goethite (FeO(OH)) (Pnma) | DFT (r2SCAN) | maximum magnetic moment on an individual atom 3.76 Bohr magnetons | net magnetization 0.00 T | E(lowest non-FM order) − E(FM) -257 meV per magnetic atom; vs lab value: ordered moment = 4.45 μB (powder, for Fe, neutron diffraction), saturation magnetisation = 0.0025 T (α, goethite, 298 K, approximate, weak ferromagnetism of antiferromagnet)
Li2PtGe (F-43m) | DFT (PBEsol) | e-ph-limited resistivity at 300 K, minimised over current direction 11.66 μΩ-cm | ratio of the resistivity along the least conductive direction to that along the most conductive 1.00 | phonon contribution to the electrical resistivity at 77 K (Ziman formula) 2.16 μΩ-cm | temperature coefficient of the phonon-limited resistivity at 300 K 0.36 % per K | Drude relaxation time at 300 K 7.7 fs | plasma frequency (PBEsol) 7.37 eV
Ca<sub>5</sub>Pd<sub>6</sub>Ge<sub>6</sub> (Im-3m) | DFT (r2SCAN) | E<sub>f</sub> -0.82 eV/atom
Ag<sub>2</sub>ZrBr<sub>6</sub> (C2/m) | r2SCAN+rVV10 | theoretical density 4.88 g/cm3 | ΔE vs. competing phases 46 meV per atom | atomization energy per atom 3.38 eV/atom
LiBiTe<sub>2</sub> (R-3m) | r2SCAN+rVV10 | theoretical density 6.66 g/cm3 | ΔE vs. competing phases 4 meV per atom
LiCaGaN<sub>2</sub> (P2<sub>1</sub>/c) | DFT (r2SCAN) | average lattice thermal conductivity κ<sub>L</sub> at 300 K without isotope scattering (Boltzmann transport equation, r2SCAN) 8.19 W/(m·K) | r2SCAN BTE 4ph share of heat-carrying phonon scattering at T = 300 K 5 %
Ba<sub>2</sub>InNbO<sub>6</sub> (Fm-3m) | DFT (PBEsol) | E<sub>f</sub> -2.70 eV/atom
Zr2NbGa2 (P4/mbm) | DFT (r2SCAN) | net magnetic moment μ 0.00 μB/atom
CaAu<sub>2</sub>Ge<sub>2</sub> (P4/nmm) | DFT-LDA | average volume per atom 19.6 Å3/atom; vs lab value: CaAu2Ge2 (I4/mmm): volume = 20.08 Å³/atom (diffraction)
Ga3Si2P3 (R3m) | DFT (r2SCAN) | average volume per atom 20.2 Å3/atom
wurtzite ZnS (P63mc), temperature: 900, doping: 20 | r2SCAN's bands with HSE06's correction to the gap (without spin-orbit coupling) | calculated band gap of the band structure used (negative for band overlap) 3.35 eV
CaZrHg<sub>6</sub> (Fm-3m) | DFT (PBEsol) | electron-phonon-coupling-weighted log-average phonon energy 7.3 meV | intrinsic London penetration depth 54 nm | coherence length ξ of the defect-free superconductor 212 nm | relative spread of the superconducting gap Δ<sub>k</sub> across the Fermi surface 45 % | twice the first moment of the Eliashberg function α²F(ω) 61 meV²
KLiNb2O6 (R3) | r2SCAN+rVV10 | net magnetic moment μ 0.00 μB/atom
Ba<sub>2</sub>BiPaO<sub>6</sub> (R-3) | DFT (r2SCAN) (remark: or more) | effective electron mass m<sub>n</sub>* in the direction of lowest mass 50 mₑ | largest principal value of the conduction-band effective mass tensor 50 mₑ
TaMoH<sub>3</sub> (P4/nmm) | DFT (r2SCAN) | average volume per atom 8.3 Å3/atom
LiSbP2Se6 (P2_1) | DFT (r2SCAN) (remark: without LO-TO splitting) | ω<sub>max</sub>(Γ) 519 cm⁻¹
Au2GeS3 (Cmc21) | DFT (r2SCAN) | theoretical density 6.51 g/cm3 | ΔE vs. competing phases 53 meV per atom | atomization energy per atom 3.47 eV/atom
CsRbI3 (Cmmm) | r2SCAN+rVV10 | average volume per atom 53.3 Å3/atom
CaAg<sub>2</sub> (Imma) | DFT (r2SCAN) | ħω_p (r²SCAN) 5.26 eV | ρ(300 K) for 8 nm × 8 nm wire from r2SCAN 17.3 μΩ-cm | r2SCAN electron-phonon resistivity at 77 K in the Ziman approximation 1.58 μΩ-cm | temperature coefficient of the phonon-limited resistivity at 300 K in r2SCAN 0.35 % per K | r2SCAN Drude scattering time τ at 300 K 22.9 fs | maximum-to-minimum directional resistivity ratio from the r²SCAN functional 1.82
CaPbO3 (Pnma) | DFT (r2SCAN) | theoretical density 7.17 g/cm3 | ΔE vs. competing phases 17 meV per atom | atomization energy per atom 4.63 eV/atom
CuAlSi2As4 (I-4) | DFT (r2SCAN) | E<sub>f</sub> -0.24 eV/atom
LiI<sub>3</sub> (P4<sub>2</sub>/m) | hybrid DFT (HSE06) | calculated VBM–CBM gap 2.13 eV
HgPb<sub>2</sub> (I4/mmm) | DFT (r2SCAN) | average volume per atom 28.9 Å3/atom
CaGa<sub>2</sub> (P6<sub>3</sub>/mmc) | DFT (r2SCAN) | average volume per atom 21.0 Å3/atom